compound & space group & case & measured & method & remark & result \\
\hline
gold & - & - & C44 = 42 GPa (fcc, 298 K), Poisson's ratio = 0.42 (fcc), longitudinal speed of sound = 3240 m/s (293 K, hard drawn), transverse speed of sound = 1.2 km/s (approximate), Debye temperature = 164 K (calorimetric, low temperature) & DFT (PBEsol) & - & elastic constant C44 37.15 GPa; Hill-averaged Poisson ratio 0.432; longitudinal sound speed in the polycrystalline material 3.312 km s⁻¹; S-wave velocity of the polycrystalline material 1.144 km s⁻¹; Debye temperature from elastic wave velocities 150.4 K \\
tetragonal intermetallic PtPdNi₂ & I4/mmm, no. 139 & - & - & SevenNet-0 (machine-learned potential) & - & elastic constant C44 94.55 GPa; Hill-averaged Poisson ratio 0.373; longitudinal sound speed in the polycrystalline material 4.699 km s⁻¹; S-wave velocity of the polycrystalline material 2.112 km s⁻¹; Debye temperature from elastic wave velocities 299.0 K \\
CoCuAl2 & P3m1 & - & - & MACE-MPA-0 (machine-learned potential) & - & elastic constant C44 43.17 GPa \\
Hg3ZnSe4 & P3m1 & - & - & PET-OMAD-S (machine-learned potential) & - & elastic constant C44 13.88 GPa; Hill-averaged Poisson ratio 0.364; longitudinal sound speed in the polycrystalline material 3.110 km s⁻¹; S-wave velocity of the polycrystalline material 1.437 km s⁻¹; Debye temperature from elastic wave velocities 160.3 K \\
tetragonal In₅N₂P₂As & I4̄m2, no. 119 & - & - & PET-OMAD-S (machine-learned potential) & - & elastic constant C44 38.98 GPa \\
trigonal In₄Se₃S & P3m1, no. 156 & - & - & PET-OMAD-S+D3(BJ) (machine-learned potential) & - & elastic constant C44 12.26 GPa; Hill-averaged Poisson ratio 0.294 \\
MnPtNi & P3m1 & - & - & MACE-MPA-0 (machine-learned potential) & not the ground state & elastic constant C44 75.01 GPa; Hill-averaged Poisson ratio 0.313; longitudinal sound speed in the polycrystalline material 4.372 km s⁻¹; S-wave velocity of the polycrystalline material 2.281 km s⁻¹; Debye temperature from elastic wave velocities 317.0 K \\
iridium & - & - & C44 = 256 GPa (single crystal, 300 K), Poisson's ratio = 0.26, longitudinal speed of sound = 5.416 km/s (cubic, 0 K), transverse speed of sound = 3050 m/s (fcc), Debye temperature = 430 K (fcc, mean value) & DFT (PBE) & - & elastic constant C44 257.6 GPa; Hill-averaged Poisson ratio 0.236; longitudinal sound speed in the polycrystalline material 5.409 km s⁻¹; S-wave velocity of the polycrystalline material 3.178 km s⁻¹; Debye temperature from elastic wave velocities 430.0 K \\
TaNbCN & P3m1 & - & - & PET-OMAD-S (machine-learned potential) & - & elastic constant C44 45.82 GPa \\
trigonal tellurium & P3₁21, no. 152 & - & C44 = 30.94 GPa (trigonal, single crystal, 298 K), Poisson's ratio = 0.33 (hexagonal), longitudinal speed of sound = 2610 m/s, or 2.61 km/s, transverse speed of sound = 1.41 km/s (polycrystal, 98% dense, ultrasonic pulse-echo), Debye temperature = 153 K (low-temperature value) & PET-OMat-S (machine-learned potential) & - & elastic constant C44 22.77 GPa; Hill-averaged Poisson ratio 0.295; longitudinal sound speed in the polycrystalline material 2.570 km s⁻¹; S-wave velocity of the polycrystalline material 1.385 km s⁻¹; Debye temperature from elastic wave velocities 140.5 K \\
trigonal HgBe₂STe₂ & P3m1, no. 156 & - & - & DFT (PBE) & - & elastic constant C44 19.83 GPa; Hill-averaged Poisson ratio 0.384 \\
cubic intermetallic ZrHg₃ & Pm3̄m, no. 221 & - & - & DFT (PBEsol) & - & elastic constant C44 50.16 GPa; Hill-averaged Poisson ratio 0.359; longitudinal sound speed in the polycrystalline material 3.244 km s⁻¹; S-wave velocity of the polycrystalline material 1.520 km s⁻¹; Debye temperature from elastic wave velocities 185.1 K \\
tetragonal NbSiC₂ & P4̄m2, no. 115 & - & - & PET-OMat-S (machine-learned potential) & - & elastic constant C44 31.30 GPa \\
trigonal intermetallic PdPtNi & P3m1, no. 156 & - & - & EAM (force field) & - & elastic constant C44 52.72 GPa; Hill-averaged Poisson ratio 0.369; longitudinal sound speed in the polycrystalline material 4.478 km s⁻¹; S-wave velocity of the polycrystalline material 2.038 km s⁻¹; Debye temperature from elastic wave velocities 286.8 K \\
SrCaTa2O6 & P4/mmm & - & - & SevenNet-0 (machine-learned potential) & - & elastic constant C44 31.49 GPa; Hill-averaged Poisson ratio 0.352; longitudinal sound speed in the polycrystalline material 5.941 km s⁻¹; S-wave velocity of the polycrystalline material 2.837 km s⁻¹; Debye temperature from elastic wave velocities 401.3 K \\
hexagonal indium aluminum oxide InAlO₃ & P6₃/mmc, no. 194 & in the InGaO₃ lattice & - & PET-MAD-S 1.6 (machine-learned potential) & - & elastic constant C44 114.1 GPa; Hill-averaged Poisson ratio 0.261; longitudinal sound speed in the polycrystalline material 7.184 km s⁻¹; S-wave velocity of the polycrystalline material 4.086 km s⁻¹; Debye temperature from elastic wave velocities 599.3 K \\
rhombohedral GeNbO₄ & R3̄m, no. 166 & - & - & MACE-MPA-0 (machine-learned potential) & - & elastic constant C44 125.8 GPa; Hill-averaged Poisson ratio 0.333; longitudinal sound speed in the polycrystalline material 7.153 km s⁻¹; S-wave velocity of the polycrystalline material 3.581 km s⁻¹; Debye temperature from elastic wave velocities 543.9 K \\
trigonal lutetium scandium nitride LuSc₂N₃ & P3̄m1, no. 164 & - & - & PET-OMat-S (machine-learned potential) & - & elastic constant C44 141.5 GPa \\
rhombohedral chromium molybdenum carbide CrMoC₂ & R3̄m, no. 166 & - & - & SevenNet-0 (machine-learned potential) & - & elastic constant C44 64.26 GPa; Hill-averaged Poisson ratio 0.425; longitudinal sound speed in the polycrystalline material 6.402 km s⁻¹; S-wave velocity of the polycrystalline material 2.309 km s⁻¹; Debye temperature from elastic wave velocities 366.9 K \\
InGaScAs3 & P3m1 & - & - & SevenNet-0 (machine-learned potential) & - & elastic constant C44 15.42 GPa \\
rhombohedral Sn₂Si₃CGe₄ & R3m, no. 160 & - & - & PET-OMAD-S (machine-learned potential) & - & elastic constant C44 37.42 GPa; Hill-averaged Poisson ratio 0.267; calculated Vickers hardness (empirical relation) 6.221 GPa; longitudinal sound speed in the polycrystalline material 5.175 km s⁻¹; S-wave velocity of the polycrystalline material 2.917 km s⁻¹; Debye temperature from elastic wave velocities 347.9 K \\
tetragonal ZrTi₂N₂O & I4mm, no. 107 & - & - & MACE-MPA-0 (machine-learned potential) & - & elastic constant C44 69.05 GPa; Hill-averaged Poisson ratio 0.347; longitudinal sound speed in the polycrystalline material 7.859 km s⁻¹; S-wave velocity of the polycrystalline material 3.804 km s⁻¹; Debye temperature from elastic wave velocities 575.7 K \\
Sn & I4/mmm & - & Sn (I41/amd): Poisson's ratio = 0.36, transverse speed of sound = 1.67 km/s (298 K); Sn (body-centred tetragonal, I41/amd): Knoop hardness = 7 kgf/mm², or 0.069 GPa; Sn (tetragonal, I41/amd): longitudinal speed of sound = 3293 m/s (polycrystal); Sn (white, I41/amd): Debye temperature = 195 K & GFN1-xTB (tight binding) & - & elastic constant C44 16.12 GPa; Hill-averaged Poisson ratio 0.400; calculated Vickers hardness (empirical relation) 1.664 GPa; longitudinal sound speed in the polycrystalline material 3.489 km s⁻¹; S-wave velocity of the polycrystalline material 1.423 km s⁻¹; Debye temperature from elastic wave velocities 145.0 K \\
trigonal barium strontium tin oxide Ba₂SrSn₃O₉ & P3̄m1, no. 164 & - & - & MACE-MPA-0 (machine-learned potential) & - & elastic constant C44 84.08 GPa; Hill-averaged Poisson ratio 0.244; longitudinal sound speed in the polycrystalline material 6.083 km s⁻¹; S-wave velocity of the polycrystalline material 3.540 km s⁻¹; Debye temperature from elastic wave velocities 480.7 K \\
trigonal Zn₃SSeTe & P3m1, no. 156 & - & - & Stillinger-Weber (force field) & - & elastic constant C44 29.73 GPa; Hill-averaged Poisson ratio 0.323; longitudinal sound speed in the polycrystalline material 5.272 km s⁻¹; S-wave velocity of the polycrystalline material 2.693 km s⁻¹; Debye temperature from elastic wave velocities 311.9 K \\
tetragonal strontium gadolinium copper oxide SrGdCuO₄ & I4mm, no. 107 & - & - & MACE-MPA-0 (machine-learned potential) & - & elastic constant C44 67.57 GPa \\
tetragonal calcium copper iron oxide Ca₂CuFeO₄ & P4/mmm, no. 123 & - & - & rigid-ion Morse (force field) & doubtful: it relaxed to a cell whose proportions differ from the given one's by over 8% & elastic constant C44 27.08 GPa \\
rhombohedral Co₈GeSi₇ & R3, no. 146 & - & - & GFN1-xTB (tight binding) & - & elastic constant C44 81.56 GPa; Hill-averaged Poisson ratio 0.328; longitudinal sound speed in the polycrystalline material 6.598 km s⁻¹; S-wave velocity of the polycrystalline material 3.338 km s⁻¹; Debye temperature from elastic wave velocities 492.9 K \\
tetragonal lithium orthoantimonate & I4/mmm, no. 139 & - & - & SevenNet-0 (machine-learned potential) & - & elastic constant C44 76.09 GPa; Hill-averaged Poisson ratio 0.155; longitudinal sound speed in the polycrystalline material 6.170 km s⁻¹; S-wave velocity of the polycrystalline material 3.943 km s⁻¹; Debye temperature from elastic wave velocities 606.3 K \\
Ca3NSb & Pm-3m & - & - & DFT (PBEsol) & - & elastic constant C44 52.19 GPa; Hill-averaged Poisson ratio 0.168; longitudinal sound speed in the polycrystalline material 5.905 km s⁻¹; S-wave velocity of the polycrystalline material 3.730 km s⁻¹; Debye temperature from elastic wave velocities 434.3 K \\
tetragonal Pb₃ZnS₂Se₂ & I4/mmm, no. 139 & - & - & PET-OMAD-S (machine-learned potential) & - & elastic constant C44 11.41 GPa; Hill-averaged Poisson ratio 0.320; longitudinal sound speed in the polycrystalline material 3.321 km s⁻¹; S-wave velocity of the polycrystalline material 1.708 km s⁻¹; Debye temperature from elastic wave velocities 194.9 K \\
hexagonal SiSn & P6̄m2, no. 187 & - & - & DFT (PBE) & doubtful & elastic constant C44 27.20 GPa; Hill-averaged Poisson ratio 0.232; calculated Vickers hardness (empirical relation) 5.438 GPa; longitudinal sound speed in the polycrystalline material 4.857 km s⁻¹; S-wave velocity of the polycrystalline material 2.869 km s⁻¹; Debye temperature from elastic wave velocities 312.2 K \\